| crystal | symmetry | measured | theory | result |
|---|---|---|---|---|
| Ta2NbZn | P2_1/m, monoclinic | - | r²SCAN | unscreened intraband plasma energy 4.22 eV; lowest bare plasma energy over all polarisations 3.60 eV; lowest plasmon excitation energy 20.15 eV; quasi-static Q_LSPR (−ε_1/ε_2) at 633 nm 0.24; solar absorptance of an opaque sample 36 %; visible light transmission (VLT) through a 10 nm film 25 % |
| TaFeGe | Pnma, orthorhombic | - | r²SCAN | size of the spin moment per iron atom with spin-orbit interaction included 2.51 μB |
| C9H8ClNO3 | P-1, triclinic | - | r²SCAN+rVV10 | shortest H–O distance 1.02 Å; shortest C–H distance 1.08 Å; shortest C–O distance 1.23 Å; shortest C–N distance 1.28 Å; nearest-neighbour C–C distance 1.38 Å; shortest O–N distance 1.38 Å |
| VSi2 | I4/mmm | VSi2 (C40, P6222): density = 4.71 g/cm³ (calculated from X-ray cell); VSi2 (P6222): shear modulus = 147.9 GPa (single crystal, Hill average of measured single-crystal elastic constants), Young's modulus = 331 GPa, Poisson's ratio = 0.158 (single crystal, Hill average of measured single-crystal elastic constants), bulk modulus = 167.2 GPa (single crystal, Hill average of measured single-crystal elastic constants) | r²SCAN | G-modulus 137 GPa; elastic modulus (E) 331 GPa; ν 0.20; density 4.72 g/cm^3; K 186 GPa; elastic anisotropy index Aᵁ 2.9 |
| Zr2GaAl5 | Pbam | - | r²SCAN | Zr 4d projected DOS at the Fermi level (states/eV per Zr atom) 0.80; Ga 4s projected DOS at the Fermi level (states/eV per Ga atom) 0.084; Ga 4p projected DOS at the Fermi level (states/eV per Ga atom) 0.21; Al 3p projected DOS at the Fermi level (states/eV per Al atom) 0.20 |
| Ta3NiB3 | Cmcm | - | r²SCAN | theoretical E_g 0.00 eV |
| YScAu2 | Amm2, orthorhombic | - | r²SCAN | DOS(E_F) (with SOC) 0.75 per eV per atom |
| Cs2AgSnBr5 | Cmc2_1, orthorhombic | - | r²SCAN+rVV10 | ⟨V_Bader⟩(Cs) 37.8 Å³; ⟨V_Bader⟩(Ag) 25.2 Å³; ⟨V_Bader⟩(Sn) 23.9 Å³; ⟨V_Bader⟩(Br) 40.0 Å³ |